wurtzite zinc telluride, ε_[11-20] = -0.75%, uniaxial by HSE06 hybrid DFT -> calculated smallest direct gap 2.233 eV; vs expt.: ZnTe (P63mc): band gap = 2.3 eV (nanostructure, micro-photoluminescence of single nanowires at room temperature)
NaCdClBr2 [P21/m] by DFT (PBEsol) -> lowest optical phonon frequency at Γ (imaginary shown as negative) 39.48 cm^-1, one-third of the trace of the high-frequency dielectric tensor 3.416, isotropically averaged refractive index n(λ → ∞) 1.848
ZnIr2Sn2 [P-3m1], lattice fixed to that of MgIr2Sn2 by DFT (PBEsol) -> lowest optical phonon frequency at Γ (imaginary shown as negative) 64.99 cm^-1
alpha-WSnO4, (001) in-plane biaxial strain of +0.5% by HSE06 hybrid DFT -> longest Sn bond length in the first coordination shell 2.386 Å, strain along the (001) plane normal -0.375 %